HSE06 run on In3Bi2 (space group #164) finished: energy of formation = 0.01 eV per atom
PBEsol run on Ba2CaO3 (space group #15), +3.6% shear, axes [001] and [010] finished: lowest optical phonon at the zone centre (negative if imaginary) = 42.51 cm⁻¹, mean electronic relative permittivity = 4.072, long-wavelength refractive index (mean over directions) = 2.018
PBEsol run on Ag2Cu2TiTe4 (space group #121) finished: bulk modulus = 54 GPa
vdW-DF-C09 run on K2NaLiSSe (space group #25), biaxially strained by +1% in the (100) plane finished: theoretical band gap = 2.54 eV
r²SCAN run on LaCu2Ge2 (space group #139) finished: lowest optical phonon at the zone centre (negative if imaginary) = 52.94 cm⁻¹
WC run on CsNaHgTe2 (space group #119) finished: lowest optical phonon at the zone centre (negative if imaginary) = 44.31 cm⁻¹
MACE-MPA-0 (machine-learned potential) run on ScLiS2 (space group #160) finished: volume = 20.3 Å³ per atom
r2SCAN+D3(BJ)-ATM run on antimony selenobromide (space group #11) finished: volume = 31.0 Å³ per atom
HSE06 run on BePb2Zn2Te5 (space group #160) finished: theoretical smallest direct gap = 1.166 eV, hole mass (harmonic mean over directions) = 0.527 m_e
SevenNet-0 (machine-learned potential) run on Li2IrSb (space group #216) finished: energy of formation = -0.46 eV per atom
PBEsol run on ordered Nb3Mo1.5W0.5 (space group #38) finished: longitudinal speed of sound in a polycrystal = 5.616 km/s, transverse speed of sound in a polycrystal = 2.715 km/s, elastic Debye temperature = 356.5 K
HSE06 run on CsLi2F3 (space group #71) finished: energy of formation = -2.88 eV per atom
SevenNet-0 (machine-learned potential) run on La6N2O2Se3S (space group #8) finished: transverse speed of sound in a polycrystal = 2.203 km/s, elastic Debye temperature = 253.0 K
LAK run on Ca2BiIO6 (space group #146) finished: mean electron mass = 0.68 electron masses
PBEsol+DMFT run on RuSeF (space group #156), keeping the RuSF lattice finished: largest lasting moment of a d shell in the paramagnet = 0.668 μB, largest instantaneous moment of a d shell = 1.632 μB, mass enhancement of the quasiparticles = 1.748
PET-OMAD-S (machine-learned potential) run on K2HgSnSe4 (space group I-42m) finished: volume = 27.8 Å³ per atom [expt.: volume = 28.27 Å³/atom (diffraction)]
optB88-vdW run on Mg2PbSiSb4 (space group #82) finished: volume = 33.9 Å³ per atom
r²SCAN run on V (space group P6/mmm) finished: density = 6.297 g/cm³, mean distance to the nearest neighbour = 2.368 Å, lattice constant a = 4.433 Å, lattice constant c = 2.368 Å, mean distance from the V site to its first shell of neighbours = 2.701 Å [expt.: V (cubic, Im-3m): density = 6.022 g/cm³ (298 K)]
r²SCAN run on BaNi2As2 (space group #12) finished: mean distance from the As site to its 4 nearest neighbours = 2.341 Å
PBEsol run on SrPtGa (space group #194) finished: lowest optical phonon at the zone centre (negative if imaginary) = 52.93 cm⁻¹, resistivity from phonons at 300 K (in the basal plane) = 15.25 μΩ cm, resistivity from phonons at 300 K (along c) = 32.80 μΩ cm, electron-phonon coupling constant λ = 0.461, electrons' mean free path at 300 K = 7.093 nm
r²SCAN run on InGa6P7 (space group #160), at p = 6 GPa finished: static permittivity = 11.0
PET-MAD-S 1.6 (machine-learned potential) run on BaCaMg (space group Imma) finished: shear modulus (Hill average) = 10.98 GPa, Young's modulus (Hill average) = 26.90 GPa, Poisson's ratio (Hill average) = 0.225, longitudinal speed of sound in a polycrystal = 3.433 km/s, transverse speed of sound in a polycrystal = 2.044 km/s, elastic Debye temperature = 193.1 K
PET-OMat-S (machine-learned potential) run on Ag3Zn (space group #139) finished: energy of formation = -0.04 eV per atom
PET-OMAD-S (machine-learned potential) run on BaBi2O6 (space group #162) (remark: without LO-TO splitting) finished: top optical phonon = 545 cm⁻¹